DFT results

[r2SCAN meta-GGA] TaTiLuO6 (space group P21/c, no. 14): bulk modulus B = 167 GPa
[r2SCAN meta-GGA] nitratine (NaNO3) (space group R-3c, no. 167): bulk modulus B = 32 GPa [observed: bulk modulus 26.2 GPa]
[r2SCAN meta-GGA] Ti2PbO6 (space group P-31m, no. 162): bulk modulus B = 184 GPa
[r2SCAN+rVV10] SnCdCu2Te2Se2 (space group C2, no. 5): bulk modulus B = 57 GPa
[r2SCAN meta-GGA] Al5Sc3O12 (space group Ia-3d, no. 230): bulk modulus B = 194 GPa
[r2SCAN+U] Bi2Fe2Ga2O9 (space group Pbam): bulk modulus B = 95 GPa
[r2SCAN+rVV10] Sn2In6Pd (space group C2, no. 5): bulk modulus B = 47 GPa
[r2SCAN meta-GGA] Rb2CdSnTe4 (space group I-42m): bulk modulus B = 17 GPa
[r2SCAN+rVV10] alpha-SrSiO3: bulk modulus B = 83 GPa [observed: SrSiO3 (Pm-3m): bulk modulus 211 GPa (diamond-anvil cell P-V data)]
[r2SCAN+rVV10] Ag2CdSiTe3S (space group Cm): bulk modulus B = 47 GPa
[r2SCAN meta-GGA] NiCo4Ho (space group P-6m2, no. 187): bulk modulus B = 156 GPa
[DFT (PBEsol)] Pb3NiHo5 (space group P63/mcm, no. 193): bulk modulus B = 67 GPa
[r2SCAN meta-GGA] Au5Rb (space group P6/mmm, no. 191): bulk modulus B = 86 GPa
[r2SCAN meta-GGA] Sn2Ti5 (space group R-3m, no. 166): bulk modulus B = 106 GPa
[r2SCAN+rVV10] TiFeTe (space group F-43m, no. 216): bulk modulus B = 162 GPa
[r2SCAN meta-GGA] Ga6Zr5Sc5 (space group Amm2, no. 38): bulk modulus B = 96 GPa